hafnon (hafnium orthosilicate) by G0W0+BSE → binding energy of the lowest direct exciton 0.991 eV, energy of the lowest bright exciton 7.736 eV, refractive index at 589 nm with excitons 1.894
NaSr₂LaS₄ (space group #10) by RS-DDH+SOC → computed smallest direct gap 3.130 eV
rock salt hafnium mononitride by GGA-PBEsol → density of states within about 0.2 eV of the Fermi level 0.300 states/eV per atom, mean Fermi velocity 11.03 10⁵ m/s, Drude plasma energy (mean over directions) 9.334 eV, resistivity times mean free path, ρλ (mean over directions) 6.454 10⁻¹⁶ Ω m²; vs lab value: HfN (Fm-3m): plasma energy = 8.09 eV (film, 295 K, Drude-Lorentz fit to published optical spectra)
Al₃BP₄ (space group #115) by GGA-PBEsol → elastic constant C33 178.2 GPa, elastic constant C44 65.10 GPa, Poisson's ratio (Hill average) 0.268, Vickers hardness (empirical estimate) 8.176 GPa, longitudinal speed of sound in a polycrystal 8.302 km/s, transverse speed of sound in a polycrystal 4.673 km/s